According to HSE06 hybrid DFT, orthorhombic lead(II) bromide has a calculated bandgap of 4.06 eV. In experiments on it, the optical gap is 3.97 eV (8 K, polarized reflectance).

According to r²SCAN+U, NiNdO3 (space group Pnma) has a calculated density of 7.47 g/cm3, an energy above the lowest-energy combination of other phases of -40 meV/atom and a Fermi-level density of states of 0.02 per eV per atom.

At the DD-RSH-CAM with spin-orbit coupling level, Zn3LuCsSe5 (space group R3m) shows a calculated difference between the lowest direct and fundamental band gaps (E_dir − Eg) in DD-RSH-CAM of 0.07 eV.

According to PET-MAD, in a cluster expansion on structures that the potential relaxed and DFT didn't, Ca2Pt2Zn (space group Immm) (pair: Pt Zn) (remark: or higher) has a T for full site disorder (MLIP-based CE) of 4000 K.

At the DFT (PBE) level, 4H-silicon carbide (space group P63mc) shows a calculated smallest direct gap of 3.34 eV. Experiment gives SiC (3C, F-43m) a smallest direct gap of 6.0 eV (298 K).

At the vdW-DF-cx level, SnLiN (space group P63mc) shows an enthalpy of formation of -0.28 eV atom⁻¹.

At the r2SCAN meta-GGA level, SCBO (space group I-42m) shows a max. AM spin splitting of 0.04 eV, an average AM spin splitting of 0.005 eV and an altermagnetic (AM) stabilisation energy ΔE = min(E_non-AM) − min(EAM) of 0.1 meV per magnetic atom.

According to r²SCAN+U fit to orders, Monte Carlo, Fe3Ag2O2F7 (space group Ima2) (transition: Néel) has a Néel temperature TN from a fit to the energies of magnetic orderings of 369 K.

According to r²SCAN+U, Mn2Nb2O9 (space group C2/m) has an enthalpy of formation of -2.41 eV atom⁻¹.

At the r2SCAN meta-GGA level, IrMn (space group I41/amd) shows a maximum on-site magnetic moment of 3.48 μ_B, a spontaneous magnetization of 0.00 T, a magnitude of the spin polarization at the Fermi level of 0.0 % and a min(E_non-FM) − EFM of -273 meV per magnetic atom.

According to DFT (PBE), Sn2Sc7B10 (space group P-6m2) has a cell volume per atom of 12.7 Å³ per atom.

At the r2SCAN meta-GGA level, Zr4NiS8 (space group P3m1) shows a maximum on-site magnetic moment of 0.91 μ_B, a spontaneous magnetization of 0.00 T, a magnitude of the spin polarization at the Fermi level of 0.0 % and a min(E_non-FM) − EFM of -5 meV per magnetic atom.

At the r²SCAN+U level, RuCoBa2O6 (space group C2/m) shows an enthalpy of formation of -2.13 eV atom⁻¹.

According to HSEsol, CsGeCl3 (space group Ama2) has a calculated bandgap of 4.67 eV.

At the r2SCAN meta-GGA level, cubic potassium hexachlorotellurate shows a cell volume per atom of 29.3 Å³ per atom. In experiments on it, the volume is 28.96 Å³/atom (diffraction).

At the r²SCAN+rVV10 level, Ag2CsF5 (space group C2/c) shows a max. AM spin splitting of 0.25 eV, an average AM spin splitting of 0.039 eV and an altermagnetic (AM) stabilisation energy ΔE = min(E_non-AM) − min(EAM) of 4.3 meV per magnetic atom.